{"compound": "antifluorite disodium selenide", "measured": "volume 26.31 Å³/atom (diffraction)", "method": "PET-OMat-S (machine-learned potential)", "mean atomic volume [Å^3/atom]": 26.8}